Computed values

| crystal | space group | case | measured | method | remark | calculated Eg [eV] |
|---|---|---|---|---|---|---|
| C49 Si2Ti | - | (100)-oriented surface, t_film = 7.1 Å | bulk Si2Ti (C49, Cmcm): band gap 0 eV (metallic, no gap) | DFT-LDA | - | 0.0 |
| Ag4Cs3KTe8Ti2 | Amm2, orthorhombic | - | - | hybrid DFT (HSE06) | - | 1.6 |
| ordered Sc0.5In0.5N | R-3m, rhombohedral | - | - | HSE03 | - | 2.9 |
| C2PbSi | P-4m2, tetragonal | - | - | hybrid DFT (HSE06) | - | 1.9 |
| CuGaAl | F-43m | (110) surface, 10.1 Å film | - | PBE+D4 | - | 0.0 |
| HgGeSe2 | Pmn21 | (100) surface, 7.8 Å film | - | hybrid DFT (HSE06) | doubtful | 1.0 |
| CSi | P-6m2, hexagonal | - | CSi (hexagonal, P63mc): band gap 2.86 eV (single crystal, 300 K, indirect, optical absorption) | HSE06@PBE | - | 1.3 |
| CdPdO2 | Pmna | (110) surface, 5.3 Å film | - | HSEsol | - | 2.1 |
| F6HfLi2 | P-31m, trigonal | (11-20)-oriented surface, t_film = 10.1 Å | - | HSE06@PBE | - | 7.0 |
| rutile (O2Ti) | - | - | band gap 3.0 eV (rutile, bulk) | hybrid DFT (HSE06) | - | 3.3 |
| ilmenite CdSnO3 | R-3 | - | band gap 3.07 eV (ilmenite) | DFT (PBE) | - | 1.2 |
| FeNi | P-6m2, hexagonal | (11-20)-oriented surface, t_film = 3.7 Å | - | DFT (PBE) | - | 0.0 |
| AgBiBr2CsI4K | I-4m2, tetragonal | - | - | HSE06@PBE | - | 1.5 |
| Bi2Li4NbO12Sb | Imm2, orthorhombic | - | - | DFT-LDA | - | 0.5 |
| La4MgO8Zn | Cmmm, orthorhombic | - | - | DFT (PBEsol) | - | 1.4 |
| ordered Sn0.25Si0.75C | R3m, rhombohedral | - | - | PBE+rVV10L | - | 0.5 |
| MoN2Ta | P-3m1, trigonal | (10-10)-oriented surface, t_film = 10.0 Å | - | DFT-LDA | - | 0.0 |
| HfSnS2Se2 | P2/m | sheet, 2 layers | - | PBE+D3(BJ) | - | 0.0 |
| 3R-MoSe2 | R3m, rhombohedral | - | MoSe2 (3-layer polytype, R3m): optical gap 1.4 eV (nanostructure, 2 layers, 4 K, photoluminescence) | HSEsol | - | 1.2 |
| Au | - | (110) thin film, thickness ≈ 9 Å, Ag substituted for the outermost Au | - | rSCAN | - | 0.0 |
| RuSiTi | - | (001) thin film, ~7 Å thick, indexed on the ordered crystal's axes, outermost Si replaced by Al | - | DFT (PBEsol) | - | 0.0 |
| CdI2-type I2Mg | - | - | - | HSE06@PBE | - | 4.5 |
| ordered Ti0.5Zr0.5O2 | P2_1, monoclinic | - | Ti0.5Zr0.5O2 (alloy, Pbcn): band gap 3.65 eV (diffuse reflectance at room temperature) | DFT-LDA | - | 2.5 |
| ferroelectric LiTaO3 | R3c | (11-20) surface, 7.7 Å film | bulk LiTaO3 (R3c): band gap 4.71 eV (UV absorption edge) | DFT (PBE) | - | 3.0 |
| Br5Cs4HfI7Zr | P1, triclinic | - | - | HSE06@PBE | - | 3.1 |
| ordered Hf0.5Zr0.5O2 | P2_1, monoclinic | - | - | HSE06@PBE | - | 5.6 |
| CdI2-type HfS2 | - | freestanding sheet, 1-layer | HfS2 (P-3m1): band gap 1.96 eV (n-type) | DFT (PBEsol) | - | 1.1 |
| TeZn | - | (110)-oriented surface, t_film = 6.5 Å | bulk TeZn (F-43m): band gap 2.26 eV (298 K) | DFT (PBE) | - | 1.7 |
| LiNaNbO6Ta | R3, rhombohedral | - | - | GW (G0W0 from PBE) | - | 4.7 |
| AlN6Sc3Y2 | Cm, monoclinic | - | - | TPSS | - | 0.3 |
| SnGeSeTe | Pmc21 | sheet, 3 layers | - | DFT (r2SCAN) | - | 0.8 |
| ordered Hf0.5Ti0.5O2 | - | (001) thin film, ~7 Å thick, indexed on the ordered crystal's axes, outermost O replaced by Se | - | hybrid DFT (HSE06) | - | 2.2 |